First-principles data

According to MACE-MPA-0 (machine-learned potential), LaYAl2O6 [I-42m] (-2.4% biaxial strain in the (001) plane) has an energy relative to the unstrained cell of 13.46 meV/atom and a mean in-plane stress, positive in tension of -8.693 GPa.
At the RPBE level, SnMgCSe [#160] (uniaxially strained by -2.4% along [112̄0]) shows a volume of 23.0 Å³ per atom.
According to LDA, Mg2Ni [I4/mcm] has a lowest optical phonon at the zone centre (negative if imaginary) of -55.19 cm⁻¹.
According to HSE06@PBE, Mo₂SeS₃ [#156] has a calculated smallest direct gap of 1.750 eV.
According to r2SCAN+D3(BJ), NbW₃S₅Se₃ [#156] has a density of states within about 0.4 eV of the Fermi level of 0.203 states/eV per atom.
According to GFN1-xTB (tight binding), SnZrNb2S8 [P3m1] (remark: doubtful: it relaxed to a cell whose proportions differ from the given one's by over 8%) has a lowest optical phonon at the zone centre (negative if imaginary) of -112.6 cm⁻¹.
At the LDA level, intermetallic NiMn [#166] (under biaxial strain of +1.5% in the (0001) plane) shows a lattice constant a of 2.436 Å, a lattice constant c of 11.95 Å, a density of 9.220 g/cm³, a mean distance to the nearest neighbour of 2.436 Å, a shortest distance from Mn to its first shell of neighbours of 2.436 Å and a longest distance from Mn to its first shell of neighbours of 2.438 Å.
According to PBE+U, GdBiFe2O6 [Pmc21] has a lattice constant a of 7.821 Å, a lattice constant b of 5.440 Å and a lattice constant c of 5.687 Å.
According to LDA, the titanium vanadium silicide TiVSi₄ [#22] (under biaxial strain of -1% in the (100) plane) has a density of states within about 0.2 eV of the Fermi level of 0.312 states/eV per atom.
According to PBE, the niobium vanadium nitride NbVN₂ [#174] (remark: doubtful: it includes the strain energy of another functional's geometry) has an energy of formation of -1.12 eV per atom.
At the PBEsol level, the yttrium nickel oxide Y₂NiO₄ [#139] shows a net moment of 0.10 μB per atom.
According to PBEsol, BaCdMoWO8 [I-4] has a mean electron mass of 0.89 electron masses.
According to LAK, rock-salt RbBr [#225] (at 2 GPa) has a volume of 37.1 Å³ per atom. When RbBr (Fm-3m) at ambient pressure is measured, the volume is 40.65 Å³/atom (diffraction).
At the HSE06 level, a sheet of tungsten molybdenum selenide WMoSe₄ (uniaxially strained by +2.25% along a shortest lattice vector, transverse dimensions unchanged) shows a calculated band gap of 2.00 eV.
According to PBE, the tantalum molybdenum chromium nitride TaMo₂CrN₄ [#156] (at 6 GPa) (remark: doubtful) has a density of states within about 0.2 eV of the Fermi level of 0.387 states/eV per atom.
According to PET-OMAD-S (machine-learned potential), the indium scandium nitride InScN₂ [#115] has a lowest optical phonon at the zone centre (negative if imaginary) of 154.8 cm⁻¹.